Calculated properties

Crystal	Space group	Case	Functional	Remark	Result	observed
Li2BiSbO6	R3	(0001) plane strained biaxially by +0.8%	PET-OMAD-S (machine-learned potential)	-	energy relative to the unstrained cell 1.201 meV/atom; mean in-plane stress, positive in tension 2.048 GPa	-
W2Ni3Si	P63/mmc	-	DFT (PBE)	-	formation energy -0.3 eV/atom	-
CrWVO6	P-42_1m	-	MACE-MPA-0 (machine-learned potential)	-	shear modulus (Hill average) 81.67 GPa; Young's modulus (Hill average) 214.6 GPa; elastic constant C11 231.2 GPa; elastic constant C12 168.5 GPa; elastic constant C13 142.4 GPa; elastic constant C33 387.9 GPa	-
WMoS3Se	P3m1	-	PBE+D3(BJ)	-	formation energy -0.9 eV/atom	-
γ-ZrH	-	-	rev-vdW-DF2	-	volume 13 Å³/atom	volume 13.01 Å³/atom (diffraction)
CsNaF2	R-3m	-	DFT (PBE)	-	volume 20 Å³/atom	-
BiNbTe4	Imma	-	PET-OMAD-S (machine-learned potential)	-	volume 32 Å³/atom	-
Ru2C3	P6_3/mmc	-	PW91	-	density of states within about 0.2 eV of the Fermi level 0.576 states/eV per atom	-
cubic perovskite BaGeO3	Pm-3m	started as Pm-3m	DFT (r2SCAN)	-	formation energy -2.4 eV/atom	-
ZrCl4	P2/c	-	r²SCAN+D3(BJ)	-	calculated smallest direct gap 3.994 eV	-
CsAu3Se2	P-3m1	(10-10) plane strained biaxially by -2.25%	RPBE	doubtful: the k-points may have missed a band edge, or a crossing of bands	calculated band gap 2.5 eV	-
PtTe2	P-3m1	(10-10) plane strained biaxially by -0.5%	DFT (PBEsol)	-	calculated band gap 0.0 eV	PtTe2 (layered 1T, P-3m1): band gap 0.5 eV (monolayer, scanning tunneling spectroscopy)
Pt2GeSi	Pm	-	DFT (PBEsol)	-	shortest distance from Pt to its first shell of neighbours 2.399 Å; longest distance from Pt to its first shell of neighbours 3.054 Å	-
K2PdC2	P-3m1	+2.4% strain along [0001], no Poisson relaxation	DFT (PBE)	-	energy relative to the unstrained cell 8.905 meV/atom; uniaxial stress, positive in tension 5.127 GPa	-
rutile VO2	-	+2.25% (110) biaxial strain, out-of-plane dimension fixed	DFT (PBEsol)	-	mean distance to the nearest neighbour 1.929 Å; shortest distance from V to its first shell of neighbours 1.921 Å; longest distance from V to its first shell of neighbours 1.980 Å	-
In4GaAlP6	P3m1	-	DFT (PBEsol)	-	volume 24 Å³/atom	-
wurtzite ZnTe	P6_3mc	-	DFT (PBEsol)	-	elastic constant C33 101.1 GPa; elastic constant C44 19.31 GPa; Poisson's ratio (Hill average) 0.303; longitudinal speed of sound in a polycrystal 3.810 km/s; transverse speed of sound in a polycrystal 2.027 km/s; elastic Debye temperature 222.2 K	ZnTe (F-43m): Poisson's ratio 0.31, longitudinal speed of sound 3.8 km/s (298 K); ZnTe (zincblende, F-43m): Debye temperature 223 K (from elastic constants, low-temperature limit)
Zr4Ni3As8	P-4m2	-	DFT (PBE)	-	formation energy -0.8 eV/atom	-
SnHfSi2O8	P3m1	in the unit cell of SnGeSi2O8	PBE0@PBE	-	calculated smallest direct gap 6.035 eV	-
Pd5Ge2Si3	C2/m	-	DFT (PBEsol)	-	volume 15 Å³/atom	-
rock-salt InN	Fm-3m	(001) plane strained biaxially by +0.75%	GFN1-xTB (tight binding)	-	energy relative to the unstrained cell 1.828 meV/atom; mean in-plane stress, positive in tension 2.279 GPa	-
Cr2WMoN4	Cm	(100) plane strained biaxially by +1.2%	DFT (PBE)	doubtful: the cells may differ in a second way, such as a distortion that only some of them made, so their differences needn't come from the stated change	lattice constant a 12.01 Å; mean distance to the nearest neighbour 2.061 Å; shortest distance from W to its first shell of neighbours 2.084 Å; longest distance from W to its first shell of neighbours 2.155 Å; strain normal to the (100) plane -0.528 %	-
Ba3SrO2Br4	Cm	-	DFT (PBE)	-	formation energy -2.5 eV/atom	-
Ti2S3Te	P3m1	in the unit cell of Mo2S3Te	rev-vdW-DF2	-	mean distance to the nearest neighbour 2.471 Å; mean distance from the Ti site to its 6 nearest neighbours 2.514 Å	-